At the r2SCAN0 level, the strontium yttrium copper fluoride Sr3Y8CuF32 (#8) shows a mean atomic volume of 13.4 Å3/atom.
According to r2SCAN, Ti3O2N2 (Cmmm) has a mean atomic volume of 10.3 Å3/atom.
According to r2SCAN+rVV10, AcSCl (#62) has a mean atomic volume of 29.0 Å3/atom.
At the r2SCAN level, intermetallic V3WRe5Al (#99) shows a mean atomic volume of 14.2 Å3/atom.
According to r2SCAN, the sodium magnesium aluminum phosphide Na2Mg5Al4P8 (#1) has a mean atomic volume of 20.7 Å3/atom.
According to r2SCAN, TlNi2S2 (I4/mmm) has a mean atomic volume of 18.4 Å3/atom. Measurements on it find a volume of 18.36 Å³/atom (diffraction).
According to HSEsol, Bi8Ba7TeCl40 (#3) has a mean atomic volume of 34.2 Å3/atom.
At the r2SCAN+D4 level, the nickel palladium phosphide NiPdP4 (#2) shows a mean atomic volume of 15.6 Å3/atom.
According to r2SCAN, TeSe2 (C2) has a mean atomic volume of 31.1 Å3/atom.
According to r2SCAN, the neodymium nickel silicide NdNi4Si (#65) has a mean atomic volume of 13.8 Å3/atom.
According to r2SCAN+rVV10, MgTlLiKSbSe4 (#160) has a mean atomic volume of 26.6 Å3/atom.
At the r2SCAN+rVV10 level, the lead erbium bismuth telluride Pb3Er8Bi5Te24 (#8) shows a mean atomic volume of 34.1 Å3/atom.
At the HSE06+D3 level, Re7InTe8Se8Cl32 (#1) shows a mean atomic volume of 27.3 Å3/atom.
At the r2SCAN level, DyAsTe (#129) shows a mean atomic volume of 25.0 Å3/atom. As measured, DyAsTe (Pnma) has a volume of 24.71 Å³/atom (153 K, diffraction).
At the r2SCAN+rVV10 level, CsRbNi9In11 (R3m) shows a mean atomic volume of 20.9 Å3/atom.
According to r2SCAN, LiCuHgHfO4 (P2/c) has a mean atomic volume of 13.3 Å3/atom.